Simulation summary

## La4LuSc3O12 [P-1], +4.5% [010]/[100] shear strain
PBE0 results
theoretical lowest direct bandgap: 6.611 eV

## Ag
DFT (PBEsol) results
bulk elastic modulus: 120 GPa
measured: bulk modulus = 105 GPa (adiabatic)

## ordered Mg0.25Zn0.75O [P3m1], under biaxial strain of +1.2% in the (0001) plane
DFT (PBEsol) results
hole effective mass (harmonic mean over directions): 0.791 m_e
E(ε) − E(0): 2.107 meV atom⁻¹
average in-plane normal stress (+ tensile, − compressive): 2.464 GPa

## TiO [P42/mmc], at p = 10 GPa
DFT (PBEsol) results
mean atomic volume: 11.5 A^3/atom
measured: TiO (Fm-3m) at ambient pressure: volume = 9.89 Å³/atom (diffraction)

## ordered Hf0.25Ti0.75O2 [Cmmm], under biaxial strain of +1.5% in the (010) plane
GLLB-SC results
theoretical electronic band gap: 3.89 eV

## ordered Na0.5Li0.5TaO3 [P4/mmm]
DFT (r2SCAN) results
remark: doubtful
conduction-band effective mass: 0.42 m_e

## ordered Sn0.125Ge0.125Si0.75 [Cm], +1.6% biaxial strain in (010), no Poisson relaxation
GFN1-xTB (tight binding) results
remark: doubtful: the gap is so narrow that the bands may be crossed or inverted
theoretical lowest direct bandgap: 0.306 eV

## NdLa [R-3m], under biaxial strain of +0.75% in the (0001) plane
DFT (PBE) results
mean atomic volume: 35.9 A^3/atom